Calculated properties

Experiment gives Ge (P43212) a volume of 20.45 Å³/atom (diffraction). Within DFT-PBE, Ge [P43212] is found to have a volume of 22 Å³ per atom. AgCo4Cu3 [I4/mmm, no. 139] (+0.8% uniaxial strain along [001]) was studied in SevenNet-l3i5 (machine-learned potential), where its volume equals 12 Å³ per atom. WMoO5 [Amm2] (+3.6% biaxial strain in the (001) plane) was studied in DFT-r2SCAN, where its lattice constant a equals 3.926 Å, its lattice constant b equals 3.871 Å, its lattice constant c equals 12.78 Å, its density equals 6.149 g/cm³, its mean distance to the nearest neighbour equals 1.929 Å and its shortest distance from O to its first shell of neighbours equals 1.830 Å. GeN8Si2Sn3 [Pm, no. 6] was studied in MACE-MPA-0 (machine-learned potential), where its bulk modulus equals 130 GPa. ZrTiSi4 [Pmmn] (+2% biaxial strain in the (010) plane) was studied in DFT-r2SCAN, where its lattice constant a equals 3.678 Å, its lattice constant b equals 3.580 Å, its lattice constant c equals 14.54 Å, its density equals 4.362 g/cm³, its mean distance to the nearest neighbour equals 2.542 Å and its shortest distance from Si to its first shell of neighbours equals 2.381 Å. Ba3O2Se [I4/mmm, no. 139] was studied in DFT-PBE, where its computed band gap equals 1.8 eV. B1 baria (at 1 GPa) was studied in PBE+SOC, where its hole mass (harmonic mean over directions) equals 1.000 m_e. N4O4Ta3V [Cm, no. 8] was studied in CHGNet 0.3.0 (machine-learned potential), where its volume equals 13 Å³ per atom. CGeO8Si2 [C2, no. 5] was studied in DFT-PBE, where its energy of formation equals -2.0 eV per atom. CdZnO2 [P4/mmm] was studied in rev-vdW-DF2, where its density of states within about 0.2 eV of the Fermi level equals 0.078 states/eV per atom. Within DFT-PBE, ScInAl2N4 [P2/m] (-2% biaxial strain in the (001) plane) is found to have a longest distance from Al to its first shell of neighbours of 2.101 Å and a strain normal to the (001) plane of 0.716 %. Within DFT-PBE, ordered Cu3P0.5As0.5 [P4/mmm, no. 123] is found to have an energy of formation of 0.0 eV per atom. ordered Si0.5Sn0.5 [P6_3mc, no. 186] was studied in DFT-PBE (remark: doubtful: the gap is so narrow that the bands may be crossed or inverted), where its computed smallest direct gap equals 0.115 eV. Within DFT-r2SCAN, CuPd2Sn [P-6m2, no. 187] is found to have a density of states within about 0.2 eV of the Fermi level of 0.382 states/eV per atom and a mean Fermi velocity of 6.670 10⁵ m/s. PbSeSnTe [R3m, no. 160] (-1.2% biaxial strain in the (0001) plane) was studied in DFT (LDA), where its volume equals 28 Å³ per atom. Within DFT-PBE, CaHMgN [I4_1md, no. 109] (+1.5% biaxial strain in the (100) plane) is found to have an energy relative to the unstrained cell of 2.626 meV/atom and a mean in-plane stress, positive in tension of 2.004 GPa. Al4CoCuNi2 [Pmmm, no. 47] (-1% uniaxial strain along [010]) was studied in DFT-PBEsol, where its density of states within about 0.2 eV of the Fermi level equals 0.463 states/eV per atom, its energy relative to the unstrained cell equals 0.486 meV/atom and its uniaxial stress, positive in tension equals -1.126 GPa. Within optB88-vdW, B1 potassium bromide is found to have a hole mass (harmonic mean over directions) of 1.253 m_e. CuTi [P6_3/mmc, no. 194] was studied in rVV10, where its density of states within about 0.2 eV of the Fermi level equals 1.618 states/eV per atom, its mean Fermi velocity equals 1.586 10⁵ m/s, its spin polarisation near the Fermi level equals -32.64 %, its elastic constant C11 equals 105.0 GPa, its elastic constant C12 equals 119.6 GPa and its elastic constant C13 equals 87.51 GPa. Within SevenNet-0 (machine-learned potential), Al3In2N7Sc2 [R3m, no. 160] (+3% biaxial strain in the (0001) plane) is found to have an energy relative to the unstrained cell of 22.63 meV/atom and a mean in-plane stress, positive in tension of 10.90 GPa. Within DFT-PBEsol, a sheet of PdTaNbS6 is found to have a density of states within about 0.2 eV of the Fermi level of 0.159 states/eV per atom. When TiO2 (Pbca) is measured, the band gap is 3.0 eV (brookite). Within DFT-HSE06, brookite TiO2 [Pbca] is found to have a computed smallest direct gap of 3.764 eV. Within PBE+D3(BJ), Re2S3Se [P3m1] is found to have a density of states within about 0.2 eV of the Fermi level of 0.775 states/eV per atom. Within MACE-MPA-0 (machine-learned potential), AsCa2Rb2Sb [P4mm, no. 99] is found to have a lowest optical phonon at the zone centre (negative if imaginary) of 49.39 cm⁻¹.